First-principles data

Calculations on KYCr2O6 in P4/mmm with DFT (PBE) yield an atomic volume of 11.0 Å3/atom.
With DFT (r2SCAN), we obtain for MoNiAl2 in Fm-3m an atomic volume of 13.5 Å3/atom.
With PET-OMat-S (machine-learned potential), we obtain for ScAgGe in P-62m an atomic volume of 18.7 Å3/atom.
Calculations on antiperovskite Mn3GaC (spins alternating (111) planes) with DFT (PBEsol) yield an atomic volume of 10.7 Å3/atom. Experimentally, Mn3GaC (Pm-3m) has a volume of 11.83 Å³/atom (diffraction).